Calculated properties

## ordered Si0.625Ge0.375 (space group P-43m), +1.2% biaxial strain in the (111) plane
GW (G0W0 from PBE) results
calculated band gap: 0.86 eV

## MoSe2, sheet, -1% biaxial strain in its plane
MACE-MPA-0+D3(BJ) (machine-learned potential) results
energy relative to the unstrained cell: 2.841 meV/atom
mean in-plane stress, positive in tension: -1.521 N/m

## delta′-Ti2N, -1% biaxial strain in the (100) plane
PBEsol results
volume: 12.2 Å³ per atom
experiment: unstrained Ti2N (I41/amd): volume 12.58 Å³/atom (diffraction)

## NaBiSe2 (space group R-3m), on the lattice of AgBiSe2
PBE0@PBE results
calculated band gap: 2.02 eV

## Mn2PtPd5 (space group P4/mmm)
AM05 results
net moment: 1.06 μB per atom

## ordered Sn0.5Si0.5O2 (space group Cmmm), +2% biaxial strain in the (001) plane
HSE06@PBE results
calculated band gap: 3.71 eV

## Ni5Li4Ga (space group P4/m)
LDA results
remark: doubtful: it includes the strain energy of another functional's geometry
energy of formation: 0.01 eV per atom

## Ga6Al2SbAs7 (space group P3m1)
MACE-MPA-0 (machine-learned potential) results
remark: without LO-TO splitting
top optical phonon: 330 cm⁻¹

## Y2O3 (space group P-3m1), on the lattice of La2O3
PBE results
calculated smallest direct gap: 3.361 eV
experiment: unstrained Y2O3 (Ia-3): band gap 5.7 eV

## Rb2WCl6 (space group Fm-3m)
PBE results
density: 3.555 g/cm³
mean distance to the nearest neighbour: 2.658 Å
lattice constant a: 10.20 Å
mean distance from the Cl site to its first shell of neighbours: 2.387 Å
experiment: a = 10.02 Å (synchrotron powder X-ray diffraction)

## NbGeCSi (space group P3m1), on the lattice of TiGeCSi
PBEsol results
density of states within about 0.2 eV of the Fermi level: 0.336 states/eV per atom
mean Fermi velocity: 6.022 10⁵ m/s

## Lu2SSe2 (space group P-6m2)
PBE results
hole mass (harmonic mean over directions): 0.264 m_e

## ordered CdS0.5Se0.5 (space group P3m1), +2.25% biaxial strain in the (11-20) plane
Stillinger-Weber (force field) results
volume: 27.1 Å³ per atom

## MgHfSi2O7 (space group C2)
r2SCAN+D3(BJ) results
volume: 11.3 Å³ per atom

## SnHfSiO6 (space group P2)
MACE-MPA-0 (machine-learned potential) results
remark: without LO-TO splitting
top optical phonon: 957 cm⁻¹

## PbBr2, freestanding sheet
PBE0@PBE results
ionization potential: 7.97 eV

## MoS2, freestanding sheet
PBEsol results
ionization potential: 5.97 eV

## AuSbS2 (space group P3m1), at 0.5 GPa
PBE results
remark: doubtful: the gap is so narrow that the bands may be crossed or inverted
calculated smallest direct gap: 0.379 eV

## ordered Hf0.5Zr0.5S2 (space group P4/nbm)
HSE06@PBE results
calculated band gap: 1.84 eV

## ZnGeO2 (space group Cmc21)
PBE results
volume: 12.3 Å³ per atom

## Ir2Pd (space group I4/mmm), -4.5% uniaxial strain along [001]
PBE results
remark: without LO-TO splitting
top optical phonon: 205 cm⁻¹

## Mo2SbS2 (space group P21/m), -2% biaxial strain in the (001) plane
r2SCAN results
density of states within about 0.2 eV of the Fermi level: 0.313 states/eV per atom

## SrCaZrTiO6 (space group P4/n)
AM05 results
remark: doubtful: it includes the strain energy of another functional's geometry
energy relative to the I-4 order: 2.795 meV/atom

## ordered Si0.375Ge0.625 (space group Pm), +1% biaxial strain in the (010) plane
GFN1-xTB (tight binding) results
energy relative to the unstrained cell: 2.027 meV/atom
mean in-plane stress, positive in tension: 1.367 GPa

## Sc2AlInN4 (space group Pmm2), -2.4% biaxial strain in the (001) plane
SevenNet-l3i5 (machine-learned potential) results
volume: 10.9 Å³ per atom

## Janus SnSSe (space group P3m1), +1.2% uniaxial strain along [11-20]
PBEsol+D3 results
mean electron mass: 0.27 electron masses

## MoReSe4, freestanding sheet
rSCAN results
work function: 4.47 eV

## 1T-TiTe2
LDA results
density of states within about 0.2 eV of the Fermi level: 0.469 states/eV per atom
mean Fermi velocity: 4.696 10⁵ m/s

## Se (space group P3121)
r2SCAN results
remark: doubtful: it relaxed to a cell whose proportions differ from the given one's by over 8%
shear modulus (Hill average): 7.79 GPa
Young's modulus (Hill average): 19.77 GPa
elastic constant C11: 13.58 GPa
elastic constant C12: 5.45 GPa
elastic constant C13: 13.96 GPa
experiment: shear modulus 9 GPa, Young's modulus 23.4 GPa (hexagonal, isotropic average from single-crystal elastic constants, ultrasonics), C11 19.8 GPa (single crystal), C12 7.1 GPa (hexagonal, single crystal, 300 K), C13 20.2 GPa (single crystal)

## Ga2AlAs3 (space group Cm), -1.5% uniaxial strain along [100]
HSE06@PBE results
calculated smallest direct gap: 1.137 eV

## ordered CdSe0.5Te0.5 (space group R-3m)
PBE results
density of states within about 0.2 eV of the Fermi level: 0.311 states/eV per atom
mean Fermi velocity: 4.528 10⁵ m/s

## rock-salt HfN
LDA results
elastic constant C44: 128.1 GPa
Poisson's ratio (Hill average): 0.260
longitudinal speed of sound in a polycrystal: 6.178 km/s
transverse speed of sound in a polycrystal: 3.521 km/s
elastic Debye temperature: 521.6 K
experiment: C44 150 GPa (295 K, neutron scattering), Poisson's ratio 0.25 (cubic), Debye temperature 421 K (B1, calorimetric, computed per mole of metal atoms, not per mole of all atoms, low-temperature specific heat)